Simulation summary

1. (10-10)-oriented cinnabar mercury telluride surface [P3121, #152], slab thickness = 9.6 Å: PBEsol+D3(BJ) conduction band minimum below the vacuum level 3.91 eV [experiment: HgTe (F-43m): electron affinity 5.5 eV]
2. ordered In0.5Al0.5N [P3m1, #156], N-site C (next to 1 Al and 3 In), doped with 25% carbon: DFT-PBEsol calculated electronic gap between occupied and empty levels 0.000 eV
3. Cs2TiBrICl4 [I4mm], (100) surface, 3.7 Å film: DFT (r2SCAN) conduction band minimum below the vacuum level 4.50 eV
4. MgZn3O4 [Amm2], (010) surface, 11.5 Å film: DFT (LDA) (remark: doubtful: the cell's symmetry or starting geometry may have kept it from a lower structure) VBM depth below vacuum 6.29 eV
5. InS (indium monosulfide) [P63/mmc, #194], atomically thin sheet, number of layers: 4: DFT-PBEsol VBM depth below vacuum 5.89 eV
6. Ga3AlAs4 [Cm], (010) surface, 5.9 Å film: DFT (LDA) mean NN distance 2.420 Å, film thickness t from the outermost nuclear positions 4.414 Å, smallest interatomic separation 2.395 Å
7. Ge1 Sb2 Se2 Sn1 Te3 [Cm, #8]: DFT-PBEsol calculated bandgap energy 0.00 eV
8. 1T-HfS2 [P-3m1], neutral H interstitial, 27-atom cell, S-rich: PBE+rVV10L (remark: doubtful: it includes the strain energy of another functional's geometry) E_f 0.82 eV
9. (0001)-oriented β-silicon nitride surface, slab thickness = 7.3 Å: DFT-PBE calculated direct gap E_g,dir 1.923 eV [experiment: bulk Si3N4 (cubic spinel, Fd-3m): band gap 4.8 eV (powder, soft X-ray absorption and emission spectroscopy)]
10. Si3GeO8 [C2], neutral O vacancy (site 2 of 4), 24-atom cell, from the pure elements: DFT-PBE (remark: doubtful) E_f 4.77 eV
11. Nb1 O5 Ta1 [P1, #1]: HSE06@PBE calculated bandgap energy 4.70 eV
12. LiH (lithium hydride) [Fm-3m, #225], neutral H vacancy, cell size N_atoms = 54: DFT-PBE cell spin magnetic moment 1 μ_B, largest local magnetic moment (spin contribution) 0.024 μ_B
13. Pd1 Pt1 Si2 [Pmc21, #26]: DFT-PBE (remark: without LO-TO splitting) top zone-centre optical mode 380 cm-1
14. Ca1 Cd2 Mg2 O6 Zn1 [Cm, #8]: DFT (r2SCAN) low-frequency dielectric constant 7.9
15. Al1 As6 Ga3 In2 [Cm, #8], neutral In vacancy (site 2 of 2), vs. pure elements, 36 atoms/cell: DFT-PBEsol (remark: doubtful) E_f 2.64 eV
16. Na4H3F [P4/mmm], (110) surface, 11.8 Å film: HSE06@PBE calculated bandgap energy 4.30 eV
17. C2 Ge3 [Cm, #8]: DFT-PBEsol density of states within about 0.4 eV of the Fermi energy 0.194 states/eV per atom
18. ScCuSi [P31m], neutral Cu-on-Si antisite (next to 3 Cu and 6 Sc), 27-atom cell, from the pure elements: MACE-MPA-0 (machine-learned potential) E_f 1.70 eV
19. (010)-oriented Al1 As1 Ga2 Sb2 surface [Imm2, #44], slab thickness = 8.5 Å: MACE-MPA-0 (machine-learned potential) surface energy per unit area 0.46 J/m^2
20. (010)-oriented CrB-type zirconium monosilicide surface, slab thickness = 14.9 Å: MACE-MPA-0 (machine-learned potential) surface energy per unit area 1.87 J/m^2
21. O8 Si1 Sn2 Ti1 [C2/m, #12]: rigid-ion Morse (force field) average volume per atom 10.6 Å3/atom
22. MnP-type PtGe [Pnma], (001) surface, 9.1 Å film: DFT (r2SCAN) workfunction 4.78 eV
23. (11-20)-oriented Ba2 Cl1 P1 surface [R-3m, #166], slab thickness = 9.1 Å: HSE06@PBE VBM depth below vacuum 3.40 eV
24. (110)-oriented cubic aluminum nitride surface [F-43m, #216], slab thickness = 7.8 Å: r2SCAN+D3(BJ) conduction band minimum below the vacuum level 2.88 eV [experiment: AlN (phase not stated): electron affinity 1.9 eV (clean surface, approximate)]